Simulation summary

* Sc6InSnC2 [Fm-3m, No. 225], +2% uniaxial strain along [110], other dimensions held: MACE-MPA-0 (machine-learned potential) energy difference ΔE with respect to the unstrained lattice 4.791 meV atom⁻¹, uniaxial stress (tension positive) 4.032 GPa
* Ba3WS6 [Fm-3m], at 3 GPa: DFT (PBEsol) calculated band-gap energy 0.0 eV
* TiO2 [P3_121, No. 152]: DFT (PBEsol) density ρ 2.250 g/cc, average nearest-neighbor distance 1.807 Å, lattice parameter a 5.707 Å, unit-cell parameter c 6.268 Å, average of the 4 shortest interatomic distances from the Ti site 1.807 Å; vs experiment: TiO2 (rutile, P42/mnm): density = 4.26 g/cm³ (specific gravity)
* LaAuO2 [P-6m2]: RPBE N(E_F) 0.272 states/eV per atom, average electron speed at the Fermi level 3.044 10⁵ m/s
* AlBN2 [P3m1, No. 156]: DFT (PBEsol) lattice parameter a 2.853 Å, unit-cell parameter c 4.675 Å, density ρ 3.316 g/cc, average nearest-neighbor distance 1.641 Å, d_min(N–first shell) 1.516 Å, distance from N to its farthest first-shell neighbor 1.895 Å
* L12 AuCu3, +1.6% biaxial strain in the (001) plane: PET-OMat-S (machine-learned potential) V/N 13 Å³ per atom; vs experiment: unstrained AuCu3 (Pm-3m): volume = 13.08 Å³/atom (diffraction)
* ZrTiN2O [Cm, No. 8], at 10 GPa: DFT (PBE) calculated minimum direct band gap 1.503 eV
* AgCu2Sb [P3m1]: DFT (PBE) E_f 0.1 eV/atom
* Ba2TiSnO6 [P4/mmm, No. 123]: DFT (PBEsol) (remark: doubtful: it includes the strain energy of another functional's geometry) E_f -2.7 eV/atom
* Mg2SiO4 [P-3m1, No. 164], +3% biaxial strain in the (10-10) plane: HSE06+D3(BJ) calculated band-gap energy 6.2 eV; vs experiment: unstrained Mg2SiO4 (forsterite, Pnma): band gap = 8.8 eV
* cubic antiperovskite Ba3NSb [Pm-3m]: DFT (PBE) density ρ 5.312 g/cc, average nearest-neighbor distance 3.006 Å, lattice parameter a 5.553 Å, average of the 2 shortest interatomic distances from the Ba site 2.776 Å
* B1 ScN, +1.5% uniaxial strain along [001], other dimensions held: DFT (PBEsol) density of states within about 0.2 eV of the Fermi energy 0.029 states/eV per atom, energy difference ΔE with respect to the unstrained lattice 2.977 meV atom⁻¹, uniaxial stress (tension positive) 5.833 GPa
* Al4P3N [P-43m, No. 215]: DFT (PBEsol) calculated minimum direct band gap 0.541 eV
* ZrTiO4 [Cm, No. 8], +1.6% uniaxial strain along [010]: PET-OMAD-S (machine-learned potential) V/N 13 Å³ per atom
* TaNbO4 [Cmmm, No. 65]: rSCAN density of states within about 0.2 eV of the Fermi energy 0.459 states/eV per atom
* CrTe2, 2D sheet, +2% uniaxial strain in its plane, at right angles to a shortest lattice vector: DFT (PBE) density of states within about 0.2 eV of the Fermi energy 0.556 states/eV per atom, spin polarisation near the Fermi level 64.23 %, max. atomic spin moment m_s 2.904 μ_B
* Ti2S2SeTe, sheet: DFT (PBE) (remark: doubtful) work function Φ 4.9 eV
* Fe2CoPdNi4 [Pmmm, No. 47]: DFT (PBEsol) V/N 11 Å³ per atom
* Co3PdMn2 [P3m1]: DFT (PBEsol) spin polarisation near the Fermi level -38.68 %, max. atomic spin moment m_s 1.827 μ_B
* B2NP [P3m1, No. 156]: DFT (PBE) calculated band-gap energy 0.5 eV
* Ga2Al3Sb5 [Cm, No. 8], -4.5% biaxial strain in the (001) plane, other dimensions held: HSE06@PBE calculated band-gap energy 1.2 eV
* Hf3ScTi4Si8 [Pm, No. 6]: PET-OMat-S (machine-learned potential) shear modulus (VRH average) 87.98 GPa, Young's modulus E in the Hill approximation 218.8 GPa
* ScGe2SbTe5 [P3m1, No. 156]: rev-vdW-DF2 V/N 29 Å³ per atom
* Ba2RuMnBi4 [I-4m2, No. 119], +1% biaxial strain in the (001) plane: MACE-MPA-0 (machine-learned potential) V/N 32 Å³ per atom
* Ga6Se5S, 2D sheet: DFT-LDA (remark: doubtful) directionally averaged hole effective mass (harmonic mean) 3.175 mₑ
* ZrTiSi2 [Pmmn, No. 59]: DFT (PBE) density of states within about 0.2 eV of the Fermi energy 0.435 states/eV per atom
* TiSiO4 [P-3m1, No. 164]: rigid-ion Morse (force field) elastic constant C44 28.34 GPa, Poisson's ratio (Hill) 0.351, v_L (polycrystal) 8.926 km s⁻¹, transverse sound velocity v_t of the polycrystalline aggregate 4.271 km s⁻¹, elastic-constant Debye temperature T_D 526.9 K
* In6P5As [Cm, No. 8], -1% uniaxial strain along [001]: DFT (PBEsol) lattice parameter a 7.221 Å, b 12.57 Å, unit-cell parameter c 7.157 Å, density ρ 4.967 g/cc, average nearest-neighbor distance 2.541 Å, d_min(As–first shell) 2.603 Å
* InGaNAs [Pmm2]: DFT (PBE) lattice parameter a 3.600 Å, b 3.897 Å, unit-cell parameter c 5.543 Å, density ρ 5.838 g/cc, average nearest-neighbor distance 2.209 Å
* LaAl2C [P6_222, No. 180]: MACE-MPA-0 (machine-learned potential) shear modulus (VRH average) 14.02 GPa, Young's modulus E in the Hill approximation 39.96 GPa, elastic constant C11 118.2 GPa, elastic constant C12 108.3 GPa, elastic constant C13 54.21 GPa, elastic constant C33 136.1 GPa
* θ-Al2O3 [C2/m], -3% biaxial strain in the (001) plane: r2SCAN meta-GGA calculated band-gap energy 5.9 eV; vs experiment: unstrained Al2O3 (θ, C2/m): band gap = 7.4 eV
* Ti7NiSi8 [Cm, No. 8]: DFT (PBE) d_min(Si–first shell) 2.386 Å, distance from Si to its farthest first-shell neighbor 2.966 Å